- bismuth niobate (Pmn2_1, No. 31): SevenNet-0 (machine-learned potential) V/N 15 A^3/atom; vs lab value: BiNbO4 (P-1): volume = 13.55 Å³/atom (diffraction)
- B2 cobalt aluminide(110), 22.2 Å thick film: RPBE (remark: doubtful: it includes the strain energy of another functional's geometry) specific surface energy 1.9 J m⁻²
- LaSH(100) (P4/nmm, No. 129), 4.1 Å thick film: HSE06@PBE VBM depth below vacuum 5.9 eV
- BN (P-6m2): PBE0 calculated minimum direct energy gap 6.553 eV; vs lab value: BN (hexagonal layered, P63/mmc): smallest direct gap = 6.36 eV (film, 300 K, photocurrent excitation spectroscopy)
- NiFeB2(100) (Pmn2_1, No. 31), 6.1 Å thick film: PBEsol (remark: doubtful) average distance from each atom to its closest neighbor 1.921 Å, film thickness (nucleus to nucleus) 4.652 Å, separation of the closest pair of atoms 1.794 Å
- Hf6C5 (C2/m, No. 12): PBEsol (remark: without LO-TO splitting) maximum zone-center phonon frequency (no LO-TO splitting) 675 cm⁻¹
- Zn4Li4AsP3 (P-43m, No. 215): HSE06 (remark: doubtful: it includes the strain energy of another functional's geometry) energy of mixing ΔE_mix (reference states: LiZnP and LiZnAs, both in space group F-43m) 3.450 meV per atom
- Be2Cd4ZnHgSe8 (Cm): PW91 effective mass of electrons 0.09 m₀
- zinc silicon nitride(11-20) (P3m1, No. 156), 6.1 Å thick film: PBEsol+D3(BJ) (remark: doubtful: it includes the strain energy of another functional's geometry) specific surface energy 1.6 J m⁻²
- MgLi (Amm2, No. 38), neutral H interstitial defect (H_{i}), biaxially strained by -1.5% in the (10-10) plane, supercell of 32 atoms, lithium-rich: PBE+D3(BJ) (remark: doubtful: it includes the strain energy of another functional's geometry) formation enthalpy -0.4 eV
- Ga5P3As2 (R3m), (11-20) surface, 5.9 Å film: MACE-MPA-0 (machine-learned potential) specific surface energy 0.7 J m⁻²
- Mg6SbPAs2 (Fmm2, No. 42): PET-OMat-S (machine-learned potential) V/N 25 A^3/atom